Computed values

compound; space group; system; functional; remark; result; lab value
SnTiSrBaO6; Pmmm; -; PBEsol; doubtful; average electron effective mass 1.70 m0; -
InAlAsSb; P3m1; -; r²SCAN; -; mean atomic volume 28.9 Å3/atom; -
BN; F-43m; (110) surface, film 6.4 angstroms in thickness; r²SCAN; doubtful: it includes the strain energy of another functional's geometry; surface formation energy 2.98 J m-2; -
InB2PAs2; P3m1; C at the B position (CB) (next to 4 As), 1/8 substitution; PBEsol; -; substitutional energy 2.70 eV; -
delafossite InCuO2; R-3m; neutral native O interstitial (O_i), supercell size: 28 atoms; RPBE; -; "total spin moment per cell 2 Bohr magnetons; maximum site-projected spin moment 0.428 Bohr magnetons"; -
C40 VSi2; P6222; (0001) surface, film 4.2 angstroms in thickness; PBEsol; -; E_vac − E_F 4.42 eV; VSi2 (P6422): work function 4.63 eV (photoemission in ultrahigh vacuum)
PdCo; P-6m2; -; PET-OMat-S (machine-learned potential); -; formation enthalpy 0.10 eV per atom; -
CsCl-type RuSi; -; (110) surface, film 4.1 angstroms in thickness; PBEsol; -; E_vac − E_F 4.89 eV; -
Pb3SSe2; Immm; -; HSE06; -; "calculated maximum gap around the Fermi energy 0.920 eV; calculated electronic gap between occupied and empty levels 0.920 eV"; -
Zn2MgS2Se; P3m1; (11-20) surface, film 7.8 angstroms in thickness; PBE0@PBE; -; electron affinity 2.86 eV; -
Al3Ga2InN6; P3m1; neutral Al vacancy (VAl) (site 2 of 3), relative to the pure elements, supercell of 36 atoms; PBE; -; energy of formation 8.29 eV; -
ZnMgO2; P3m1; (11-20) surface, film 6.5 angstroms in thickness; PBE; -; electron affinity 3.34 eV; -